Computed values

As measured, Sn4As3 (R-3m) has a volume of 24.76 Å³/atom (diffraction). With r2SCAN+rVV10, we obtain for rhombohedral Sn4As3 (R-3m, no. 166) a V/N of 24.9 Å^3/atom.

Calculations on tetragonal LaAuSn3 (I4mm, no. 107) with r2SCAN yield a net spin moment of 0.00 μB/atom.

With r2SCAN+rVV10, we obtain for hexagonal KBeAs (P63/mmc, no. 194) (remark: without LO-TO splitting) an ω_max(Γ) of 545 cm⁻¹.

With r2SCAN+rVV10, we obtain for cubic Zn3Te (Pm-3m, no. 221) a net spin moment of 0.00 μB/atom.